GGA-PBEsol gives a (1 0 0)-oriented surface of Ruddlesden–Popper KLaTiO$_{4}$ (slab thickness = 9.5 Å) an electron affinity χ of 2.00 eV.
HSE06@PBE predicts that a sheet of Mo3S5Se (Cm) (1 layer) (remark: doubtful) has an electron affinity χ of 3.77 eV.
PBEsol+D3 gives a 2D sheet of antimony trisulfide (C2/m) (2 ML) an electron affinity χ of 4.82 eV.
r²SCAN predicts that a (1 0 0)-oriented surface of CrCS (Pmn2$_{1}$) (slab thickness = 4.3 Å) (remark: doubtful: the cell's symmetry or starting geometry may have kept it from a lower structure) has an electron affinity χ of 4.22 eV.
MS2 predicts that a (0 0 1)-oriented surface of scheelite-type rubidium pertechnetate (slab thickness = 9.8 Å) has an electron affinity χ of 3.87 eV.
GGA-PBEsol gives a (0 0 1)-oriented surface of B1 magnesium oxide (slab thickness = 12.6 Å) an electron affinity χ of 1.55 eV. In the lab, MgO (Fm-3m) shows an electron affinity of 1 eV.
r2SCAN+rVV10+SOC predicts that a 2D sheet of ZrSnS$_{2}$Se$_{2}$ (P2/m) (1 monolayer) has an electron affinity χ of 6.29 eV.
GGA-PBE gives the (010) face of Ge3SSeTe (Cm) (4.0 Å film) an electron affinity χ of 4.08 eV.
LDA predicts that a sheet of PbSnBr6 (R3) (1 layer) (remark: doubtful) has an electron affinity χ of 5.28 eV.
HSE06 gives the (010) surface of Ga3AlN3P (Cm) (6.7 Å film) an electron affinity χ of 3.27 eV.
PBE+D3(BJ) gives a (1 0 0)-oriented surface of β-gallium oxide (C2/m) (slab thickness = 17.9 Å) an electron affinity χ of 4.96 eV. As measured, it has an electron affinity of 4 eV (single crystal, (100) face, photoemission spectroscopy).
HSE06 gives a sheet of BiSb3Se6 an electron affinity χ of 4.77 eV.
LDA gives Se substituting for Cl in a sheet of CrOCl (12.5% Se) (remark: doubtful) an electron affinity χ of 5.52 eV.
r²SCAN predicts that a 2D sheet of SnSSe (remark: doubtful) has an electron affinity χ of 5.44 eV.
revTPSS gives a 2D sheet of ZrSn$_{3}$S$_{8}$ (C2/m) (2 ML) an electron affinity χ of 5.83 eV.
GGA-PBEsol gives a (11$\bar{2}$0)-oriented surface of Li$_{2}$NbBiO$_{6}$ (R$\bar{3}$) (slab thickness = 7.8 Å) an electron affinity χ of 6.04 eV.
PBE0@PBE predicts that a 2D sheet of ordered Mg$_{0.5}$Cd$_{0.5}$I$_{2}$ (C2/m) (4 ML) has an electron affinity χ of 3.33 eV.
LDA gives a 2D sheet of ordered Hf$_{0.5}$Zr$_{0.5}$S$_{2}$ (C2/m) (4 ML) an electron affinity χ of 5.64 eV.
GGA-PBEsol predicts that a film with its surfaces parallel to the (11$\bar{2}$0) planes of ordered Mg$_{0.5}$Zn$_{0.5}$Se (thickness ~8 Å, Te replacing the outermost Se atoms) has an electron affinity χ of 3.61 eV.
HSEsol predicts that a (1 0 0)-oriented surface of ordered PbSe$_{0.75}$Te$_{0.25}$ (C2/m) (slab thickness = 21.4 Å) has an electron affinity χ of 4.49 eV.
LDA gives a 2D sheet of bismuth telluride (R$\bar{3}$m) (2 ML) an electron affinity χ of 4.64 eV. As measured, Bi2Te3 (R-3m) has an electron affinity of 5.2 eV.
rev-vdW-DF2 predicts that a (11$\bar{2}$0)-oriented surface of GeSiCSn (P3m1) (slab thickness = 7.4 Å) has an electron affinity χ of 4.47 eV.
RPBE+D3 gives a 2D sheet of SnGeS$_{2}$Se$_{2}$ (remark: doubtful) an electron affinity χ of 5.31 eV.
LDA gives a (1 0 0)-oriented surface of GeSc$_{2}$Se$_{2}$Te$_{2}$ (Imm2) (slab thickness = 8.4 Å) an electron affinity χ of 4.37 eV.
GGA-PBE gives a (10$\bar{1}$0)-oriented surface of wurtzite magnesium telluride (slab thickness = 12.0 Å) an electron affinity χ of 3.40 eV.
LDA predicts that a (1 1 1)-oriented surface of cubic silver oxide (Pn$\bar{3}$m) (slab thickness = 10.9 Å) has an electron affinity χ of 4.99 eV.
rev-vdW-DF2 predicts that the (110) surface of ScAlN2 (P4/mmm) (6.5 Å film) has an electron affinity χ of 2.73 eV.
HSE06@PBE gives the (110) surface of zinc-blende AlP (F-43m) (15.5 Å film) an electron affinity χ of 4.27 eV.
r²SCAN predicts that a (11$\bar{2}$0)-oriented surface of Cd$_{4}$As$_{2}$S (P3m1) (slab thickness = 11.1 Å) has an electron affinity χ of 4.32 eV.
PBEsol+D3 gives a (1 0 0)-oriented surface of β-NaFeO2-type magnesium silicon nitride (slab thickness = 7.9 Å) an electron affinity χ of 2.43 eV.
rev-vdW-DF2 gives a 2D sheet of PbTiCl$_{6}$ (R3) (2 ML) (remark: doubtful: the cells may differ in a second way, such as a distortion that only some of them made, so their differences needn't come from the stated change) an electron affinity χ of 5.89 eV.
GGA-PBEsol predicts that a (1 1 0)-oriented surface of NaCl-type silver chloride (slab thickness = 9.6 Å) has an electron affinity χ of 4.68 eV. Experiment gives AgCl (Fm-3m) an electron affinity of 3 eV.